Calculated properties

Cu2Pd2Si4Sr (#105) / r2SCAN meta-GGA / atomic volume 16.3 Å³ per atom
LaCuSnS3 (P21/m) / GGA-PBEsol / atomic volume 21.5 Å³ per atom
Li4MoO5 (I4) / r2SCAN meta-GGA / atomic volume 8.8 Å³ per atom; vs experiment: Li4MoO5 (P-1): volume = 8.91 Å³/atom (diffraction)
GaNi (#198) / GGA-PBE / atomic volume 12.7 Å³ per atom; vs experiment: GaNi (Pm-3m): volume = 12.02 Å³/atom (diffraction)
As2K2Pt (#63), ISPIN = 1 / GGA-PBE / atomic volume 28.6 Å³ per atom
Cr3O11Rb4 (#8) / r2SCAN meta-GGA / atomic volume 17.6 Å³ per atom
Sr3Ta2O8 (R-3m) / HSE06 hybrid DFT / atomic volume 15.9 Å³ per atom
PdCuSn (I4/mmm) / GGA-PBEsol / atomic volume 16.3 Å³ per atom